First-principles data

A15 Ti3Pt
functional: r2SCAN
a: 5.025 Å
experiment: a = 5.024 Å (A15)

ZnAs2 (space group I4_122, tetragonal)
functional: r2SCAN
a: 7.649 Å
c-axis lattice parameter: 4.401 Å

In3Se4 (space group R-3m, rhombohedral), Re incorporated on the In sublattice (3-fold site), 1 out of 12
functional: rVV10
a: 4.100 Å
c-axis lattice parameter: 37.68 Å
⟨d⟩ from the doped site to its 3 NNs: 2.515 Å
change in average atomic volume: -1.351 %

antiperovskite Sr3GeO (space group Pnma, orthorhombic)
functional: r2SCAN
a: 7.155 Å
b: 10.11 Å
c-axis lattice parameter: 7.131 Å
experiment: a = 7.15, b = 10.1, c = 7.13 Å (X-ray diffraction, on the paper's own axes)

Zr2TiS6 (space group P-3m1, trigonal)
functional: r2SCAN+D3(BJ)
a: 3.592 Å
c-axis lattice parameter: 17.34 Å

PbBrI (space group R-3m, rhombohedral)
functional: r2SCAN+D3(BJ)
a: 4.514 Å
c-axis lattice parameter: 39.94 Å

Tl2HgSe2 (space group Pbam)
functional: r2SCAN
a: 6.387 Å
b: 11.61 Å
c-axis lattice parameter: 4.233 Å
mass density: 8.119 g cm⁻³
mean nearest-neighbour distance: 2.737 Å
minimum distance between any two atoms: 2.461 Å

Co5Ni3Si4 (space group Pm)
functional: r2SCAN
a: 4.866 Å
b: 3.667 Å
c-axis lattice parameter: 6.996 Å

ordered Zr0.5Ti0.5CuSi2 (space group P4mm, tetragonal)
functional: r2SCAN
a: 3.630 Å
c-axis lattice parameter: 8.809 Å

chalcopyrite CuAlSe2, Ti incorporated on the Cu sublattice, 1 out of 10
functional: r2SCAN
a: 5.633 Å
c-axis lattice parameter: 11.07 Å
⟨d⟩ from the doped site to its 4 NNs: 2.577 Å
change in average atomic volume: 1.633 %

Cu3FeSe4 (space group P-43m, cubic), Al incorporated on the Fe sublattice, 1 out of 4
functional: PBEsol
a: 5.438 Å
⟨d⟩ from the doped site to its 4 NNs: 2.487 Å
change in average atomic volume: -0.043 %

Sr2MgPd3Ge4 (space group C222, orthorhombic), La incorporated on the Sr sublattice, 1 out of 6
functional: r2SCAN
a: 6.186 Å
b: 6.196 Å
c-axis lattice parameter: 10.63 Å
⟨d⟩ from the doped site to its 16 NNs: 3.383 Å
change in average atomic volume: -0.373 %